First-principles data

Zr2PdPtCu2In2 [P-4m2, No. 115]
functional: MACE-MPA-0 (machine-learned potential)
E_form: -0.53 eV per atom

Ti6O [P-31m, No. 162]
functional: HISS
volume per atom: 14.9 Å³/atom
lab value: volume 15.43 Å³/atom (diffraction)

Y2Fe2CSi2 [C2/m, No. 12], pressurized to 3 GPa
functional: DFT-LDA
density of electronic states g(E) within roughly 0.2 eV on either side of the Fermi level: 0.461 states/eV per atom

SrO2 [C2/c, No. 15], -2.25% isotropic strain within the (001) plane
functional: DFT (PBEsol)
computed band gap: 2.84 eV

LiAg3I4 [I-42m, No. 121], +3% isotropic strain within the (001) plane
functional: HISS+SOC
computed Eg^dir: 3.153 eV

BiSbIn2O6 [Pmn2_1, No. 31], uniaxially strained by +1% along [001]
functional: PET-OMat-S (machine-learned potential)
ΔE vs. the undeformed cell: 0.589 meV/atom
uniaxial stress (+ tensile, − compressive): 1.308 GPa

GeSiC [Imm2, No. 44], uniaxially strained by +3% along [100]
functional: vdW-DF3-opt2
volume per atom: 14.6 Å³/atom

Pb4CdSTe4 [R-3m, No. 166], -1.6% isotropic strain within the (0001) plane
functional: DD-r²SCANH
computed band gap: 0.70 eV